Q: What does DFT (r2SCAN) give for monoclinic Bi1 F5 Hg2 (No. 8)?
A: The calculated bandgap is 2.6 eV.

Q: What does DFT (r2SCAN) give for cubic La8 Pt1 (No. 225)?
A: The calculated bandgap is 0.0 eV.

Q: What does DFT (r2SCAN) give for hexagonal Cu1 Ge1 Sc1 (No. 189)?
A: The calculated bandgap is 0.0 eV.

Q: What does hybrid DFT (HSE06) give for orthorhombic Bi1 Br1 Cd1 O2 (No. 63)?
A: The calculated bandgap is 2.9 eV.
In experiments on Bi1 Br1 Cd1 O2 (alloy, I4/mmm), the band gap is 2.76 eV (nanostructure, diffuse reflectance).

Task: estimate the hybrid DFT (HSE06) result for SrCaTi2O6 (Pmc21).
Answer: calculated bandgap 3.9 eV

Task: estimate the hybrid DFT (HSE06) result for NaLuSe2 (R-3m).
Answer: calculated bandgap 2.7 eV

Q: What does DFT (r2SCAN) give for KC8 (Pmmm)?
A: The calculated bandgap is 0.0 eV.
As measured, KC8 (Fddd) has a band gap of 0 eV (a metal, no gap).

Task: estimate the DD-RSH-CAM with spin-orbit coupling result for SbSeI (Pnma).
Answer: calculated bandgap 1.9 eV
Measurements on it find a band gap of 1.7 eV (powder, diffuse reflectance).

Q: What does hybrid DFT (HSE06) give for rhombohedral Li1 N2 V1 (No. 166)?
A: The calculated bandgap is 0.3 eV.

Q: What does hybrid DFT (HSE06) give for monoclinic Ag1 Na1 O4 W1 (No. 4)?
A: The calculated bandgap is 3.6 eV.

Task: estimate the hybrid DFT (HSE06) result for cubic Rb2S.
Answer: calculated bandgap 3.0 eV

Q: What does DFT (r2SCAN) give for Au2Hg (Cmcm)?
A: The calculated bandgap is 0.0 eV.

Task: estimate the DD-r²SCANH with spin-orbit coupling result for tetragonal La1 Na1 O8 W2 (No. 82).
Answer: calculated bandgap 7.0 eV
In the lab, La1 Na1 O8 W2 (I41/a) shows an optical gap of 4.07 eV (powder, UV absorption spectroscopy).

Task: estimate the DFT (r2SCAN) result for zinc-blende CdSe (No. 216).
Answer: calculated bandgap 1.0 eV
In experiments on CdSe (F-43m), the band gap is 1.7 eV (zincblende, 300 K).

Task: estimate the hybrid DFT (HSE06) result for monoclinic Sr2CdWO6.
Answer: calculated bandgap 4.7 eV

Task: estimate the GW (G0W0@r²SCAN) result for tetragonal Cs2 Na1 Sb1 Se4 (No. 121).
Answer: calculated bandgap 3.4 eV

Q: What does hybrid DFT (HSE06) give for monoclinic Ca1 Ge1 O5 Si1 (No. 15)?
A: The calculated bandgap is 5.7 eV.

Task: estimate the hybrid DFT (HSE06) result for LaSbN2 (C2/c).
Answer: calculated bandgap 1.2 eV

Q: What does hybrid DFT (HSE06) give for K3AgBr4 (R3m)?
A: The calculated bandgap is 4.1 eV.

Q: What does hybrid DFT (HSE06) give for Pb4Se3Cl2 (P-3m1)?
A: The calculated bandgap is 1.3 eV.

Task: estimate the DFT-PBEsol result for orthorhombic In2 Pd1 Te3 (No. 71).
Answer: calculated bandgap 0.0 eV

Q: What does G0W0 with spin-orbit coupling give for AlSiTe3 (R-3)?
A: The calculated bandgap is 2.0 eV.

Q: What does hybrid DFT (HSE06) give for rhombohedral Hf1 S2 (No. 166)?
A: The calculated bandgap is 2.0 eV.
In experiments on Hf1 S2 (C6), the band gap is 1.96 eV (indirect).

Q: What does hybrid DFT (HSE06) give for rhombohedral Ge1 Pb3 S4 (No. 160)?
A: The calculated bandgap is 0.7 eV.

Q: What does DD-r²SCANH with spin-orbit coupling give for monoclinic B1 Rb1 Se2 (No. 15)?
A: The calculated bandgap is 3.9 eV.

Q: What does r²SCAN+rVV10 give for tetragonal Cd1 Se4 Tl2 (No. 82)?
A: The calculated bandgap is 0.5 eV.
As measured, Cd1 Se4 Tl2 (I-4) has a band gap of 0.84 eV (thiogallate type).

Q: What does hybrid DFT (HSE06) give for orthorhombic Be1 I6 Rb2 Yb1 (No. 36)?
A: The calculated bandgap is 3.5 eV.

Task: estimate the hybrid DFT (HSE06) result for Ag3TaTe4 (P-43m).
Answer: calculated bandgap 2.0 eV

Q: What does hybrid DFT (HSE06) give for rhombohedral B2 C2 O7 (No. 155)?
A: The calculated bandgap is 6.7 eV.

Q: What does DFT (r2SCAN) give for LaNi5Sb3 (P4/mmm)?
A: The calculated bandgap is 0.0 eV.

Task: estimate the hybrid DFT (HSE06) result for monoclinic ordered NaGa0.5Al0.5SiO4 (No. 4).
Answer: calculated bandgap 6.0 eV

Task: estimate the DD-r²SCANH with spin-orbit coupling result for BiInSe2I (R3m).
Answer: calculated bandgap 0.8 eV